First-principles data

Q: What does r2SCAN give for LiCd<sub>2</sub>AlSe<sub>4</sub> (I-42m, tetragonal)?
A: The lowest optical phonon frequency at Γ (imaginary shown as negative) is 55.63 cm-1.

Task: estimate the MACE-MPA-0 (machine-learned potential) result for Ba2HfTaO6 (P4/mmm).
Answer: lowest optical phonon frequency at Γ (imaginary shown as negative) 75.76 cm-1

Q: What does LDA give for CsAgS (P63/mmc) (on the lattice of RbAgS)?
A: The calculated direct band gap is 0.762 eV.

Q: What does RS-DDH give for AgNCO (Cmcm) (+1.6% biaxial strain in the (010) plane)?
A: The calculated VBM–CBM gap is 4.04 eV.
Experiment gives unstrained AgNCO (Cmcm) an optical gap of 4.0 eV (optical).

Q: What does r2SCAN give for ScNb4Cu (P4/mmm)?
A: The calculated VBM–CBM gap is 0.00 eV.

Task: estimate the HISS+SOC result for BeGaAlTe4 (I-4) (+1.6% biaxial strain in the (001) plane).
Answer: calculated direct band gap 2.333 eV, strain energy per atom 3.093 meV atom⁻¹ and mean in-plane stress (negative in compression) 1.054 GPa

Task: estimate the r2SCAN result for Heusler MnPd<sub>2</sub>Ge (Fm-3m, cubic).
Answer: V/N 14.8 Å^3/atom

Q: What does PET-MAD-S 1.6+D3(BJ) (machine-learned potential) give for LuO<sub>2</sub> (C2/m, monoclinic)?
A: The V/N is 11.9 Å^3/atom.

Q: What does HSE06 give for Cd<sub>2</sub>Hg<sub>2</sub>ZnS<sub>5</sub> (I-4m2, tetragonal) ((001) in-plane biaxial strain of -1.5%, no out-of-plane cell relaxation) (remark: without LO-TO splitting)?
A: The highest phonon wavenumber at q = 0 (without LO–TO splitting) is 311 cm-1.

Task: estimate the PBE0-1/3 result for GaAlSSe<sub>2</sub> (Cc, monoclinic) ((001) in-plane biaxial strain of -4.5%, no out-of-plane cell relaxation).
Answer: calculated direct band gap 4.603 eV, strain energy per atom 30.80 meV atom⁻¹ and mean in-plane stress (negative in compression) -5.256 GPa

Task: estimate the GFN1-xTB (tight binding) result for PtMo2S3Se3 (P3m1) (remark: doubtful: it relaxed to a cell whose proportions differ from the given one's by over 8%).
Answer: DOS near E<sub>F</sub> (about ±0.2 eV) 0.487 states/eV per atom

Task: estimate the PBEsol result for TiPt4Al3 (P4/mmm).
Answer: formation energy per atom -0.94 eV per atom

Q: What does PBEsol give for InGa<sub>2</sub>BP<sub>4</sub> (R3m, rhombohedral) ((0001) in-plane biaxial strain of +1%, no out-of-plane cell relaxation)?
A: The strain energy per atom is 2.324 meV atom⁻¹ and the mean in-plane stress (negative in compression) is 1.905 GPa.

Task: estimate the PBEsol+D3(BJ) result for Rb<sub>2</sub>Li<sub>2</sub>CaZnSe<sub>4</sub> (C222, orthorhombic).
Answer: calculated VBM–CBM gap 2.17 eV

Task: estimate the HISS+SOC result for Nb2P3 (P-6m2).
Answer: calculated VBM–CBM gap 0.00 eV

Q: What does HSE06 give for Ti<sub>6</sub>Nb<sub>4</sub>CoPd (I4/mmm, tetragonal) ((110) in-plane biaxial strain of +1.5%, no out-of-plane cell relaxation)?
A: The DOS near E<sub>F</sub> (about ±0.4 eV) is 1.049 states/eV per atom, the strain energy per atom is 5.599 meV atom⁻¹ and the mean in-plane stress (negative in compression) is 3.493 GPa.

Q: What does r2SCAN give for In<sub>5</sub>N<sub>2</sub>As<sub>2</sub>Sb (R3m, rhombohedral)?
A: The density is 6.070 g/cm^3, the mean nearest-neighbour (NN) spacing is 2.406 angstrom, the lattice parameter a is 4.025 angstrom, the lattice parameter c is 51.12 angstrom and the mean first-shell distance at the In site is 2.503 angstrom.

Q: What does HSE06 give for LaRh<sub>2</sub>Pd<sub>4</sub> (I4/mmm, tetragonal)?
A: The bulk modulus K is 156 GPa.

Task: estimate the r2SCAN+D3(BJ) result for TeS<sub>2</sub> (C2, monoclinic) (under biaxial strain of +1.2% in the (100) plane) (remark: doubtful: two programs disagree under rev-vdW-DF2).
Answer: lattice parameter a 7.773 angstrom and lattice parameter b 4.234 angstrom

Q: What does r2SCAN give for In<sub>3</sub>Li (Pm-3m, cubic) (remark: doubtful: two programs disagree under PBEsol)?
A: The electron-phonon mass enhancement parameter λ is 0.675.

Task: estimate the HSE06 result for ZnAlSbTe (R3m).
Answer: calculated VBM–CBM gap 1.99 eV

Task: estimate the HSE06 result for AgAuHgSiSeTe<sub>3</sub> (P1, triclinic).
Answer: calculated direct band gap 0.741 eV and harmonic mean of the directional hole effective masses 0.197 mₑ

Q: What does PBEsol+D3(BJ) give for Ag<sub>6</sub>N<sub>2</sub>O<sub>6</sub>SeS (R3, rhombohedral)?
A: The conduction-band effective mass is 0.59 mₑ.

Q: What does PBEsol give for Lu<sub>4</sub>SiGe<sub>3</sub>S<sub>4</sub> (I-42m, tetragonal)?
A: The formation energy per atom is -1.35 eV per atom.